Ta1 Ti1 W2 (Fm-3m) / GGA-PBEsol / volume 16.0 Å^3/atom
Ga4 N1 P3 (R3m) / HISS+SOC / theoretical energy gap 0.50 eV
NaMgLa2 (Pmm2) / GGA-PBEsol / lowest ω_opt(Γ) (< 0 if imaginary) 58.13 cm^-1
CsVN2 (Fd-3m) / PET-OMat-S (machine-learned potential) / volume 18.5 Å^3/atom
SrLuCo4Ge4 (Cmmm) / PET-OMat-S (machine-learned potential) / incompressibility 105 GPa
Al3Y2GaN6 (P-6m2) / MACE-MPA-0 (machine-learned potential) / C44 102.8 GPa / Poisson's ratio (Voigt–Reuss–Hill average) 0.309 / longitudinal sound speed in the polycrystalline material 6.715 km s⁻¹ / transverse sound velocity v_t of the polycrystalline aggregate 3.533 km s⁻¹ / elastic-constant Debye temperature T_D 499.9 K
B1 Cs1 N2 Na2 (I4/mmm) / PET-OMAD-S (machine-learned potential) / formation energy from the elements -0.55 eV/atom
Ca1 F6 Sn1 (C2/m) / r²SCAN / theoretical energy gap 6.67 eV
O4 Ti1 W1 (Imm2) / HSE / formation energy from the elements -2.30 eV/atom
O6 Sc1 Y3 (R-3), +1% uniaxial strain along [11-20] / MACE-MPA-0 (machine-learned potential) / strain energy per atom 0.772 meV/atom / stress along the uniaxial loading direction (positive for tension) 1.710 GPa
Hf2ZrIn3 (Cmmm) / HSE / elastic-constant Debye temperature T_D 296.2 K
hexagonal beryllium nitride, -1.2% biaxial strain in the (0001) plane / LDA / theoretical energy gap 4.08 eV; vs experimental value: Be3N2 (Ia-3): band gap 3.8 eV (film, ellipsometry)
BeCu2SnTe4 (I-4) / r²SCAN / lowest ω_opt(Γ) (< 0 if imaginary) 59.73 cm^-1 / κ_l,avg (300 K) 8.560 W/m-K / lattice thermal conductivity perpendicular to the c axis at room temperature 8.852 W/m-K / lattice thermal conductivity parallel to c (300 K) 7.976 W/m-K / direction-averaged lattice contribution to the thermal conductivity at room temperature with every element isotopically pure 8.786 W/m-K
AgRhCo4Al6 (I4/mmm) / AM05 (remark: doubtful: it includes the strain energy of another functional's geometry) / energy of mixing ΔE_mix (reference states: RhCo2Al3 and AgCo2Al3, both in space group P4/mmm) 22.57 meV/atom
Hf3SnO8 (I-42m), +3.6% biaxial strain in the (001) plane / r²SCAN (remark: without LO-TO splitting) / ω_max(Γ) 672 cm^-1
CuGaS2 (R-3m) / GGA-PBEsol / volume 19.0 Å^3/atom; vs experimental value: CuGaS2 (I-42d): volume 18.72 Å³/atom (diffraction)
BSeF (Amm2) / mBEEF / electron band mass 0.70 m0
Al3 Ba1 Si1 (I4mm) / HSE / electronic density of states near the Fermi level (within about 0.2 eV) 0.297 states/eV per atom
Au1 Nb2 Ta3 (P4/mmm) / AM05 / volume 17.5 Å^3/atom
SeIBr (P1) / HSE06+D3(BJ) / theoretical energy gap 1.62 eV
Ba1 F6 W1 (Fm-3m) / MS-PBEl / formation energy from the elements -2.71 eV/atom
Hf1 N6 Zr5 (P-6m2) / r²SCAN / electronic density of states near the Fermi level (within about 0.4 eV) 0.258 states/eV per atom
Au2 Ca1 Ga2 Sr1 (P-3m1), +1.5% uniaxial strain along [1-100], other dimensions held / r²SCAN / electronic density of states near the Fermi level (within about 0.2 eV) 0.496 states/eV per atom / strain energy per atom 2.065 meV/atom / stress along the uniaxial loading direction (positive for tension) 1.907 GPa
Al3 B1 N4 (P-43m), +0.5% biaxial strain in the (110) plane / GGA-PBEsol / lowest ω_opt(Γ) (< 0 if imaginary) 329.8 cm^-1 / mean high-frequency relative permittivity 4.907 / directionally averaged long-wavelength refractive index 2.215
Au1 Hf1 Ti2 (P4/mmm) / PET-OMat-S (machine-learned potential) / volume 18.4 Å^3/atom
Cr3Si (Pm-3n), -1.2% biaxial strain in the (110) plane / GGA-PBEsol / lowest ω_opt(Γ) (< 0 if imaginary) 220.7 cm^-1
Ca1 Ge1 H1 In1 (P3m1) / r²SCAN (remark: without LO-TO splitting) / ω_max(Γ) 1178 cm^-1
Rh1 Sn2 (Fm-3m) / r²SCAN / a-axis lattice constant 6.346 Å / density 8.844 g/cm^3 / average distance from each atom to its closest neighbor 2.748 Å; vs experimental value: Rh1 Sn2 (CoGe2 type): density 9.39 g/cm³ (low-temperature form)
K2MgC2O6 (R-3m) / AM05 (remark: doubtful: it includes the strain energy of another functional's geometry) / formation energy from the elements -1.95 eV/atom
In1 Sn7 (I-42m) / LDA / incompressibility 56 GPa
Cu3Au-type VPt3, +1.5% uniaxial strain along [001] / HSE / theoretical energy gap 0.00 eV
Co2 Gd2 Mn1 (Immm) / GGA-PBEsol (remark: not the ground state) / incompressibility 95 GPa